Calculations on SnVF5 [Immm] (no spin) with DFT (r2SCAN) yield a volume of 16.0 Å³/atom.
Calculations on Cs2TlPO4 [Imm2] with MGGAC yield a median optical excitation energy of 10.77 eV.
Calculations on Zn4Ga2N [I4_1/amd, tetragonal] with PET-MAD-S 1.6 (machine-learned potential) (remark: without LO-TO splitting) yield a highest phonon wavenumber at q = 0 (without LO–TO splitting) of 409 1/cm.
With DD-RSH-CAM, we obtain for ZnSc2SnO6 [R3, rhombohedral] a calculated lowest direct bandgap of 5.915 eV.
Calculations on Cr2Pd2AgAu3 [Fmmm, orthorhombic] with DFT (r2SCAN) yield a formation enthalpy of -0.12 eV/atom.
With WC, we obtain for ScTe [P6_3/mmc, hexagonal] a volume of 24.4 Å³/atom. Experimentally, it has a volume of 24.71 Å³/atom (293 K, diffraction).
With r2SCAN+D3(BJ), we obtain for GaOBr [Pmmn] a volume of 17.6 Å³/atom.
With MS1, we obtain for ordered CuIn0.5Ga0.5Te2 [Amm2, orthorhombic] (remark: doubtful: it includes the strain energy of another functional's geometry) an energy relative to the I-42m ordering of 8.107 meV per atom.
With PET-OMat-S (machine-learned potential), we obtain for RuPdCo [P3m1] a polycrystalline shear modulus in the Voigt-Reuss-Hill approximation of 94.30 GPa, a VRH-averaged elastic modulus E of 243.6 GPa, a c11 of 344.5 GPa, a c12 of 136.5 GPa, a c13 of 111.2 GPa and a c33 of 346.0 GPa.
Calculations on C4H9NO4Te [Pc, monoclinic] with r2SCAN+D4 yield a formation enthalpy of -0.58 eV/atom.
With SevenNet-0 (machine-learned potential), we obtain for YbPd5Al2 [I4/mmm, tetragonal] a formation enthalpy of -0.91 eV/atom.
Calculations on Ta2MoAl7Co [Cm, monoclinic] with HISS yield a volume of 14.9 Å³/atom.